Simulation summary

At the r²SCAN level, the Al_In (q = 0) defect in tetragonal InGaAl2N4 [No. 111] (32 atoms per supercell) shows a calculated widest DOS gap near the Fermi level EF of 2.504 eV and a calculated energy separation between the highest filled and lowest empty states of 2.504 eV.

According to MEAM (force field), the (11-20) surface of FeCo5 [P-6m2] (6.1 Å film) has a surface energy γ of 2.14 J m-2.

At the RPBE level, face-centered cubic Co shows a D(E) averaged from about 0.4 eV below to about 0.4 eV above EF of 1.144 states/eV per atom, a spin polarization around the Fermi energy of -72.86 % and a highest spin moment of any atom of 1.681 Bohr magnetons. Experiment gives Co (cubic close-packed (fcc), nanocrystalline, Fm-3m) an ordered moment of 1.8 μB (film, 21.6 nm, for Co, 300 K, SQUID magnetometry).

At the PBEsol level, the (001) surface of layered perovskite Sr2VO4 (18.9 Å thick film) shows a calculated E_gap of 0.00 eV. Experimentally, Sr2VO4 (I4/mmm) has a band gap of 0.2 eV (film, optical conductivity).

At the MACE-MPA-0 (machine-learned potential) level, Si [C2/m] shows a cell volume per atom of 21.2 Å^3/atom. In experiments on Si (Fd-3m), the volume is 20.02 Å³/atom (298 K, diffraction).

At the PET-MAD-S 1.6 (machine-learned potential) level, hexagonal GaVC2 [No. 186] (remark: without LO-TO splitting) shows a highest phonon wavenumber at q = 0 (without LO–TO splitting) of 827 cm-1.

At the PBE level, the P_S defect (next to 3 Cd and 1 Hg) in trigonal Cd2HgS2Se [No. 156] (1 out of 12) shows an a-axis length of 4.266 Å, a unit-cell edge length c of 21.03 Å, an average nearest-neighbor distance at the 4-coordinate dopant site of 2.524 Å and a ΔV_atom/V_atom of -0.012 %.

According to PBEsol, Fe2PtNi [Pmmm] has a cell volume per atom of 12.2 Å^3/atom.

At the PBE level, the (11-20) surface of Ge3C [P3m1] (9.1 Å film) shows an electron work function of 4.32 eV.

According to PBE0+D3(BJ), cubic LaY3Al4O12 [No. 229] has a calculated E_gap of 5.21 eV.

According to PBEsol, the V_Ni (q = 0) defect in monoclinic CoPt2Ni [No. 10] (32 atoms per supercell) has a D(E) averaged from about 0.4 eV below to about 0.4 eV above EF of 1.298 states/eV per atom, a spin polarization around the Fermi energy of -44.92 %, a total magnetization of the cell of 26.25 Bohr magnetons and a highest spin moment of any atom of 1.989 Bohr magnetons.

According to PET-OMat-S (machine-learned potential), a neutral Cd vacancy (next to 4 S) in Cd5HgS5Se [P31m] (36-atom cell, from the pure elements) has a defect formation enthalpy ΔHf of 3.52 eV.